DFT results

When CaInF5 (#15) is calculated with r2SCAN, the mean atomic volume is 11.8 Å^3/atom.
Measurements on Ag4HgGe2S7 (Cc) find a volume of 22.32 Å³/atom (diffraction). When Ag4HgGe2S7 (#9) is calculated with r2SCAN, the mean atomic volume is 22.7 Å^3/atom.
When LiC5H3O4N2·H2O (P1) is measured, the volume is 9.52 Å³/atom (110 K, diffraction). When LiC5H3O4N2·H2O (P1) is calculated with r2SCAN, the mean atomic volume is 9.7 Å^3/atom.
We ran r2SCAN on NdEuMn4Ge4 (P4/mmm) and found that its mean atomic volume is 19.1 Å^3/atom.
As measured, MgP4 (P21/c) has a volume of 19.46 Å³/atom (diffraction). We ran r2SCAN on MgP4 (P21/c) and found that its mean atomic volume is 19.7 Å^3/atom.
When LiSi3P3 (#26) is calculated with r2SCAN, the mean atomic volume is 19.5 Å^3/atom.
We ran r2SCAN on AuGaO2 (P63/mmc) and found that its mean atomic volume is 12.0 Å^3/atom.
When Sr2Ru3O8 (#12) is calculated with r2SCAN, the mean atomic volume is 13.8 Å^3/atom.
When V5SiC2 (#140) is calculated with r2SCAN, the mean atomic volume is 10.6 Å^3/atom.
In experiments on CuMnO2 (C2/m), the volume is 11.38 Å³/atom (diffraction). When crednerite (CuMnO2) is calculated with r2SCAN, the mean atomic volume is 11.4 Å^3/atom.
We ran r²SCAN+rVV10 on In5P3S3 (#8) and found that its mean atomic volume is 26.0 Å^3/atom.
We ran r2SCAN on SrW2O6 (#12) and found that its mean atomic volume is 14.0 Å^3/atom.
In the lab, CaGaGe (P63/mmc) shows a volume of 22.31 Å³/atom (diffraction). When CaGaGe (#194) is calculated with r2SCAN, the mean atomic volume is 22.1 Å^3/atom.
We ran r²SCAN+U on ZnCrF5 (#15) and found that its mean atomic volume is 12.1 Å^3/atom.
When YScSi2O7 (P2/c) is calculated with r2SCAN, the mean atomic volume is 12.3 Å^3/atom.
When TiFeNi14 (#123) is calculated with r2SCAN, the mean atomic volume is 10.8 Å^3/atom.